With PBE+U, we obtain for sodalite-type Ca₄Al₆WO₁₆ (I4̄3m) a bulk modulus B_0 of 82 GPa. When Ca4Al6WO16 (sodalite type) is measured, the bulk modulus is 59 GPa.
Calculations on rock salt CsF (Fm3̄m) (on the r2SCAN structure) with PBE0 yield a calculated direct band gap of 8.30 eV.
Calculations on BiTaO4 (Pnna) (on the r2SCAN structure) with G0W0@r2SCAN yield a calculated VBM–CBM gap of 4.66 eV. When BiTaO4 (phase not stated) is measured, the band gap is 2.6 eV.
Calculations on delafossite LaCuO₂ (R3̄m) with HSE06 yield a unit cell dimension a of 3.834 angstrom and a cell length c of 17.034 angstrom. As measured, it has a = 3.833, c = 17.092 Å (delafossite).
With BEEF-vdW, we obtain for Ni₂Mo₃O₈ (P6₃mc) a mean atomic volume of 11.2 A^3/atom.
Calculations on triclinic CuWO₄ with MS2 (remark: in its own antiferromagnetic order) yield a net magnetization of 0.00 μB/atom.
Calculations on B20 FeGe (P2₁3) with HSE06+D3 yield a unit cell dimension a of 4.721 angstrom. Measurements on FeGe (P213) find a = 4.7 Å (B20).
Calculations on Ir₂S₃ (Pbcn) with r2SCANh yield a calculated VBM–CBM gap of 1.72 eV.
With optB88-vdW, we obtain for Ni₃S₄ (Fd3̄m) a net magnetization of 0.00 μB/atom.
Calculations on fluorite-type AuGa₂ with HSEsol yield a unit cell dimension a of 6.046 angstrom. When it is measured, a = 6.063 Å (fluorite).
Calculations on monoclinic CuF₂ with r²SCAN yield a calculated direct band gap of 1.56 eV.
Calculations on β-Ag₂Te (P2₁/c) with RPBE yield a unit cell dimension a of 8.145 angstrom, a cell parameter along the b axis of 4.622 angstrom, a cell length c of 9.246 angstrom and a unit cell parameter beta of 121.58 °. Experiment gives Ag2Te (P21/c) a = 8.162, b = 4.467, c = 8.973 Å (monoclinic beta phase, P21/c setting, on the paper's own axes).
Calculations on CuAl2-type Mn₂B with r2SCAN+rVV10 yield a mean atomic volume of 9.1 A^3/atom. Measurements on it find a volume of 9.29 Å³/atom (diffraction).
Calculations on Pr₂Te₄O₁₁ (C2/c) with LAK yield a heat of formation of -2.02 eV/atom.
Calculations on CdI2-type TiCl2 (P-3m1) with r2SCAN0 yield a spin moment of titanium of 1.57 μ_B.
With BLYP, we obtain for zinc-blende InSb (F-43m) (remark: without LO-TO splitting) a top zone-centre optical mode of 152 cm-1. When it is measured, the highest zone-centre phonon is 180 cm⁻¹ (zinc blende, Raman spectroscopy).
Calculations on Lu₅Sn₃ (P6₃/mcm) with vdW-DF2 yield a mean atomic volume of 28.2 A^3/atom.
Calculations on ZrNiSn half-Heusler with BEEF-vdW yield an elastic tensor component C33 of 222 GPa, an elastic tensor component C44 of 64.9 GPa and an elastic tensor component C66 of 64.9 GPa.
Calculations on demicheleite-(I) (BiSI) (on the r2SCAN+rVV10 structure) with DD-RSH-CAM with spin-orbit coupling yield a calculated VBM–CBM gap of 1.91 eV. In experiments on it, the band gap is 1.5 eV (powder, room-temperature diffuse reflectance).
With MACE-MPA-0 (a learned potential that was trained on PBE), at its own relaxed structure and not DFT's, we obtain for Ni2Si (Pnma) a heat of formation of -0.56 eV/atom. As measured, it has a formation enthalpy of -144 kJ/mol (298 K).
Calculations on AuSe (C2/m) with PBE yield a unit cell dimension a of 9.709 angstrom, a cell parameter along the b axis of 3.735 angstrom, a cell length c of 6.428 angstrom and a unit cell parameter beta of 103.08 °. As measured, AuSe (C2/m) has a = 8.355, b = 3.663, c = 6.262 Å (X-ray diffraction, on the paper's own axes).
Calculations on perovskite BaSnO₃ with PBE0 yield a θ_D of 517 K. As measured, it has a Debye temperature of 497 K (single crystal, calorimetric, flux-grown, undoped).
Calculations on δ-HfN with PBE+D3 yield a modulus of elasticity in shear (isotropic) of 161 GPa, an E (polycrystalline average) of 405 GPa, a ν_iso of 0.257, an elastic tensor component C11 of 617 GPa, an elastic tensor component C12 of 108 GPa and an elastic tensor component C13 of 108 GPa. Experiment gives it a shear modulus of 141 GPa (isotropic average), a Young's modulus of 411 GPa (rock salt), a Poisson's ratio of 0.25 (cubic), a C11 of 679 GPa (295 K, neutron scattering) and a C12 of 119 GPa (295 K, neutron scattering).
Calculations on NaNO₂ (Imm2) with B3LYP yield a bulk modulus B_0 of 26 GPa. Measurements on it find a bulk modulus of 21.9 GPa (single crystal, diamond-anvil single-crystal XRD).